PBEsol run on vacancy-ordered double perovskite Cs₂SnCl₆ [Fm3̄m], (001)-plane biaxial strain: +0.5% (remark: without LO-TO splitting) finished: highest-frequency Γ mode without LO–TO splitting = 294 cm-1; vs experiment: unstrained Cs2SnCl6 (vacancy-ordered double perovskite, Fm-3m): highest zone-centre phonon = 308 cm⁻¹ (powder, Raman spectroscopy)